First-principles data

At the DFT (PBEsol) level, carborundum (SiC) (Imm2) (+0.8% biaxial strain in the (100) plane) (remark: without LO-TO splitting) shows a highest-frequency Γ mode without LO–TO splitting of 891 cm-1. Measurements on unstrained SiC (3-layer polytype, F-43m) find a highest zone-centre phonon of 795 cm⁻¹ (Raman). According to DFT (PBEsol), Pd5Sn (C2/m) (+3% biaxial strain in the (010) plane, other dimensions held) (remark: without LO-TO splitting) has a highest-frequency Γ mode without LO–TO splitting of 183 cm-1. According to DFT (PBEsol), germanium carbide (GeC) (P-6m2) (-3% biaxial strain in the (0001) plane) (remark: without LO-TO splitting) has a highest-frequency Γ mode without LO–TO splitting of 967 cm-1. At the DFT (r2SCAN) level, AgCu3 (Cmmm) shows a mass density of 9.525 g/cm3, a nearest-neighbor distance averaged over all atoms of 2.631 angstrom, an a-axis lattice constant of 5.296 angstrom, a unit-cell parameter b of 7.367 angstrom, a cell parameter along the c axis of 2.667 angstrom and a mean distance d_avg of the 12 nearest atoms from the Ag site of 2.640 angstrom. At the r2SCAN+SOC level, HgZnSn2Bi4 (I-4) shows a mean density of states in a window of roughly ±0.2 eV centred on E_F of 0.133 states/eV per atom. According to BLYP, Si4GeSn3 (P-43m) has a bulk modulus of 45 GPa. According to DFT (PBEsol), KRbMg2Bi2 (P4mm) has a CBM effective mass of 0.06 m_e. According to r2SCAN+D3(BJ), Rb2PI5 (I4mm) has a theoretical smallest direct gap of 2.290 eV.